With PET-OMAD-S (machine-learned potential), we obtain for orthorhombic Ta2TiB4 in Immm (remark: without LO-TO splitting) a highest-frequency Γ mode without LO–TO splitting of 856 cm-1. Calculations on rhombohedral BiNaTe2 in R-3m with r²SCAN+D3(BJ) yield a computed Eg of 1.41 eV. With DFT (LDA), we obtain for trigonal Zn2HgMgTe4 in P3m1 a harmonic mean of the directional hole effective masses of 0.161 m₀. With DFT (r2SCAN), we obtain for TiTaCu4 in Immm a lattice parameter along the a axis of 4.234 angstrom, a cell parameter along the b axis of 5.099 angstrom, a c of 7.332 angstrom, a crystallographic density Dx of 10.13 g cm⁻³, a mean nearest-neighbour (NN) spacing of 2.479 angstrom and a mean nearest-neighbour (NN) distance of tantalum for a coordination number of 14 of 2.727 angstrom. With rMS-RPBEl, we obtain for MoRuNiAl in F-43m (on the lattice of TiRuNiAl) a total magnetic moment per atom of 0.29 Bohr magnetons per atom. Calculations on hexagonal Rh3NaB in P6/mmm with DFT (PBEsol) yield an E_f of -0.02 eV per atom. Calculations on tetragonal CdAgCsTe2 in I-4m2 with DFT (PBEsol) yield a Debye characteristic temperature from elastic data of 116.4 K. With hybrid DFT (HSE06), we obtain for In6P4SbAs in Cm a computed minimum direct band gap of 0.401 eV. With hybrid DFT (HSE06), we obtain for triclinic AlInBeSe3S in P1 a cell volume per atom of 23.4 Å^3/atom. Calculations on tetragonal Lu2SrS2H4 in I4/mmm with SOGGA (remark: without LO-TO splitting) yield a highest-frequency Γ mode without LO–TO splitting of 1084 cm-1. Calculations on trigonal TiGe3C4 in P3m1 with DFT (PBEsol) yield a bulk modulus of 178 GPa. With hybrid DFT (HSE06), we obtain for orthorhombic AgMgCa2 in Cmmm a cell volume per atom of 29.0 Å^3/atom. With DFT (r2SCAN), we obtain for hexagonal SiGe in P-6m2 (remark: without LO-TO splitting) a highest-frequency Γ mode without LO–TO splitting of 489 cm-1. In experiments on Si0.5Ge0.5 (diamond-type random alloy, Fd-3m), the highest zone-centre phonon is 490 cm⁻¹ (film, 300 K, Raman scattering). With optB88-vdW+U, we obtain for Ti2O in P42/mnm a N(E) within ~0.2 eV of EF of 0.639 states/eV per atom. With MS2, we obtain for orthorhombic AuRbSe in Cmcm a conduction-band effective mass of 0.38 m₀. With DFT (r2SCAN), we obtain for orthorhombic ReW2 in Cmmm a crystallographic density Dx of 19.75 g cm⁻³, a mean nearest-neighbour (NN) spacing of 2.716 angstrom, a lattice parameter along the a axis of 4.442 angstrom, a cell parameter along the b axis of 13.34 angstrom, a c of 3.144 angstrom and a mean distance d_avg of the 8 nearest atoms from the Re site of 2.724 angstrom. With DFT (PBEsol), we obtain for monoclinic BaAuNaTe2 in P2/c a G_VRH of 7.98 GPa, a VRH Young's modulus of 21.59 GPa, a maximum zone-centre phonon frequency ω_max of the modelled cell of 195.1 cm-1, a polycrystalline Poisson's ratio ν (Hill average) of 0.352, a longitudinal sound velocity vl (polycrystalline) of 2.437 km s⁻¹ and a S-wave velocity of the polycrystalline material of 1.164 km s⁻¹. With DFT (LDA), we obtain for tetragonal InSr3 in P4/mmm a N(E) within ~0.2 eV of EF of 1.062 states/eV per atom and an average Fermi velocity of 3.314 10⁵ m/s. With LAK, we obtain for trigonal Zn2Fe2Ge in P-3m1 a N(E) within ~0.2 eV of EF of 0.369 states/eV per atom, a spin polarization near the Fermi level of -29.37 % and a max. atomic spin moment ms of 2.656 μ_B. Calculations on Al3NAs2 in I-4m2 (-1.5% uniaxial strain along [110]) with PET-OMat-S (machine-learned potential) yield a cell volume per atom of 18.1 Å^3/atom. Calculations on CsBaHgSb in F-43m with DFT (PBEsol) yield a cell volume per atom of 37.8 Å^3/atom. With MACE-MPA-0 (machine-learned potential), we obtain for orthorhombic AlMg2Li3Y3La3 in Imm2 (keeping the La3Y3Zn3Mg2Al lattice) a min. optical phonon freq. at Γ (imag. as negative) of 51.89 cm-1. With AM05, we obtain for orthorhombic Be4Te3Se in Amm2 (biaxial ε∥ = +2%, (010) plane) (remark: without LO-TO splitting) a highest-frequency Γ mode without LO–TO splitting of 512 cm-1. Calculations on tetragonal Ga3InAs4 in P-4m2 with OFR2 yield a cell volume per atom of 23.8 Å^3/atom.